Calculated properties

## monoclinic Ga2Se5 in C2/m, #12
r²SCAN+rVV10 results
shear elastic modulus: 16 GPa
modulus of elasticity in tension: 39 GPa

## rhombohedral Nb4Re in R-3m, #166
DFT-r2SCAN results
bulk modulus B0: 213 GPa

## Sc2Co3Si in P63/mmc, no spin
r²SCAN+rVV10 results
E_form: -0.48 eV/atom

## orthorhombic K3Au4(010) surface in Immm, #71, slab: large
DFT-r2SCAN results
ΔE_H* (r2SCAN): 0.19 eV
adsorption energy of OOH calculated with the r²SCAN functional: 3.229 eV
ΔE(H*) − ΔE(OOH*) computed with r2SCAN: -3.04 eV

## orthorhombic bismuth selenide in Pnma, #62
DFT-HSE06 results
calculated min. direct gap: 1.54 eV
calculated electronic band gap Eg with SOC included: 1.00 eV
experimental value: Bi2Se3 (rhombohedral alpha, R-3m): band gap = 0.35 eV; Bi2Se3 (rhombohedral, R-3m): band gap = 0.3 eV (single crystal)

## Nb3B4 in Immm, no spin
DFT-r2SCAN results
average volume per atom: 10.5 A^3/atom
experimental value: Nb3B4 (Immm): volume = 10.97 Å³/atom (diffraction)

## monoclinic AgMg2InS4 in Cm, #8
r²SCAN+rVV10 results
total magnetic moment per atom: 0.00 Bohr magnetons per atom

## HgZn2Se3 in Cc
a search for surface states (r²SCAN+rVV10) results
remark: may differ on a face or cut of like energy
calculated surface Eg with a semi-local functional: 0.84 eV